[HSE06@PBE] ilmenite-type LiAsO3: calculated band gap = 5.48 eV
[HSE06] AlInCu2O4 [C2/m, no. 12], (001) plane strained biaxially by +1%: calculated band gap = 2.29 eV
[PBE+D3] Cd2HgS2Se [P3m1, no. 156]: calculated band gap = 0.23 eV
[GW (G0W0@PBE)] Ge3Si5 [Cm, no. 8], +1.5% strain applied along the [100] axis: calculated band gap = 0.81 eV
[HSE06@PBE] Ga4CdZnO8 [F-43m, no. 216], biaxially strained by -4.5% in the (001) plane, cell otherwise fixed: calculated band gap = 4.14 eV
[HSE06@PBE] GaAl3P3As [Cm], +2% biaxial strain in the (001) plane, other dimensions held: calculated band gap = 2.11 eV
[PBEsol] WSnO5 [Amm2, no. 38] (remark: doubtful: the gap is so narrow that the bands may be crossed or inverted): calculated band gap = 0.03 eV
[GW (G0W0@PBE)] ilmenite-type LiNbO3 [R-3]: calculated band gap = 5.74 eV [lab value: LiNbO3 (R3c): band gap 4.0 eV (approximate value)]
[LDA] SrPbZrTiO6 [Pmm2]: calculated band gap = 2.35 eV
[LDA] ZnMg2O3 [P-3m1, no. 164]: calculated band gap = 3.17 eV
[HSE06] LiCrPBr [P3m1]: calculated band gap = 1.37 eV
[GW (G0W0@LDA)] 2H-SiC [P6_3mc, no. 186], (0001) plane strained biaxially by +1%: calculated band gap = 3.31 eV [lab value: unstrained SiC (P63mc): band gap 3.33 eV (optical)]
[GW (G0W0@PBEsol)] ZnCl2 [R-3m], at 1 GPa: calculated band gap = 6.22 eV
[PBE+rVV10L] HfPtS4 [P2/m], +1% biaxial strain in the (100) plane: calculated band gap = 0.60 eV
[LDA] HgPtMg2 [P6_3/mmc, no. 194]: calculated band gap = 0.00 eV
[r2SCAN] SnAuSc [F-43m, no. 216], using the LuAuSn cell parameters: calculated band gap = 0.19 eV
[PBEsol] PdTiGe2 [Pmn2_1, no. 31]: calculated band gap = 0.00 eV
[WC] Nb3VO8 [C222]: calculated band gap = 0.00 eV
[HSEsol] ZrS2, nanosheet, ε_biax = -0.75% in plane: calculated band gap = 1.91 eV
[PBE] beta-WP2, -2.4% strain applied along the [100] axis: calculated band gap = 0.00 eV [lab value: unstrained WP2 (Cmc21): band gap 0 eV (a metal, no gap)]
[HSE06] Cd2ZnCl6, sheet: calculated band gap = 5.82 eV
[PBE] InC6 [P6/mmm]: calculated band gap = 0.00 eV
[rSCAN] Sb2O3 [P42/mcm]: calculated band gap = 0.00 eV [lab value: Sb2O3 (senarmontite, Fd-3m): band gap 4.2 eV]
[LDA] SnSi11 [R3], +4.5% biaxial strain in the (0001) plane, other dimensions held: calculated band gap = 0.17 eV